DFT-r2SCAN predicts that Ga3AlSbPAs2 (Pm) (remark: doubtful: it includes the strain energy of another functional's geometry) has a formation energy of -0.4 eV per atom.
MACE-MPA-0+D3(BJ) (machine-learned potential) gives Hf4ZrTi3S16 (P-3m1) a formation energy of -1.6 eV per atom.
DFT-r2SCAN gives ZrReSi (P-62m) (remark: doubtful: it includes the strain energy of another functional's geometry) a formation energy of -0.8 eV per atom.
r2SCAN+rVV10 gives Hf₂ZrTiWN₅ (Imm2, #44) (remark: doubtful: it includes the strain energy of another functional's geometry) a formation energy of -1.6 eV per atom.
DFT-PBE predicts that NiCuO₄ (Imma, #74) (remark: doubtful: it includes the strain energy of another functional's geometry) has a formation energy of -0.4 eV per atom.
DFT-PBEsol gives B27 titanium monosilicide a formation energy of -0.9 eV per atom. When it is measured, the formation enthalpy is -159 kJ/mol.
PET-OMat-S+D3(BJ) (machine-learned potential) gives Mg2SnBr6 (C2/m) a formation energy of -1.5 eV per atom.
DFT-PBEsol gives a two-dimensional crystal of TiSnS₂TeSe (remark: doubtful: it includes the strain energy of another functional's geometry) a formation energy of -0.7 eV per atom.
DFT-PBE predicts that ZnHgSSe (P3m1, #156) has a formation energy of -0.5 eV per atom.
PET-OMAD-S (machine-learned potential) gives TiSSe (P6₃mc, #186) (remark: doubtful: it includes the strain energy of another functional's geometry) a formation energy of -1.3 eV per atom.
DFT-PBE gives La4N2S3 (Pnnm) a formation energy of -1.9 eV per atom.
PET-OMAD-S (machine-learned potential) predicts that Ba₇Ga₄As₉ (Pmmn, #59) has a formation energy of -0.9 eV per atom.
DFT-PBE gives ScGaN₂ (P3m1, #156) a formation energy of -1.0 eV per atom.
DFT-r2SCAN gives MgZnGe₂O₆ (C2/c, #15) (remark: doubtful: it includes the strain energy of another functional's geometry) a formation energy of -2.1 eV per atom.
PET-MAD-S 1.6 (machine-learned potential) predicts that a sheet of Ta3Te4S2 has a formation energy of -0.7 eV per atom.
DFT-r2SCAN predicts that Lu₄IrCuZn₂ (R3̄m, #166) has a formation energy of -0.6 eV per atom.
DFT-r2SCAN gives Mg₂ZnCdSn₄O₁₂ (Pm, #6) (remark: doubtful: it includes the strain energy of another functional's geometry) a formation energy of -2.0 eV per atom.
DFT-PBE predicts that In₅P₃Sb₂ (Cm, #8) has a formation energy of -0.2 eV per atom.
DFT (LDA) gives In₅PAs₄ (I4̄m2, #119) (remark: doubtful: it includes the strain energy of another functional's geometry) a formation energy of -0.2 eV per atom.
DFT-r2SCAN gives NaCuHf₂Se₅ (Cmcm, #63) (remark: doubtful: it includes the strain energy of another functional's geometry) a formation energy of -1.3 eV per atom.
PET-OMAD-S (machine-learned potential) predicts that lautite (CuAsS) has a formation energy of -0.2 eV per atom. Experiment gives it a formation enthalpy of -64.11 kJ/mol (298 K, EMF with Cu+ solid electrolyte).
rev-vdW-DF2 predicts that NbWSe₄ (C2/m, #12) (remark: doubtful: it includes the strain energy of another functional's geometry) has a formation energy of -0.7 eV per atom.
DFT-PBEsol predicts that Hf₂SnGeO₈ (Immm, #71) has a formation energy of -2.7 eV per atom.
SevenNet-l3i5 (machine-learned potential) gives KNaZn2F6 (Fm-3m) a formation energy of -2.5 eV per atom.
DFT-r2SCAN gives Ge3Sn3N8 (R-3m) a formation energy of 0.1 eV per atom.
DFT (LDA) predicts that ZrSi2 (Cmcm) (remark: doubtful: it includes the strain energy of another functional's geometry) has a formation energy of -0.7 eV per atom. When it is measured, the formation enthalpy is -151.1 kJ/mol (orthorhombic).
SevenNet-0+D3(BJ) (machine-learned potential) gives CsRbGa₂S₄ (C2, #5) a formation energy of -1.1 eV per atom.
DFT-PBE gives AgIn (P6̄m2, #187) a formation energy of 0.0 eV per atom.
DFT-r2SCAN predicts that cristobalite-type germanium dioxide (P4₁2₁2, #92) has a formation energy of -1.8 eV per atom. Experimentally, GeO2 (phase not stated) has a formation enthalpy of -538 kJ/mol, or -1.86 eV/atom (298 K).
RPBE+D3 predicts that zincblende aluminum phosphide (F4̄3m, #216) has a formation energy of -0.6 eV per atom. Measurements on AlP (F-43m) find a formation enthalpy of -166.5 kJ/mol (single crystal, 298 K).
rev-vdW-DF2 predicts that ScAgGe (P6̄2m, #189) (remark: doubtful: it includes the strain energy of another functional's geometry) has a formation energy of -0.6 eV per atom.
r2SCAN+rVV10 gives a two-dimensional crystal of molybdenum sulfide selenide (C2/m, #12) (1-layer slab) (remark: doubtful: it includes the strain energy of another functional's geometry) a formation energy of -0.8 eV per atom.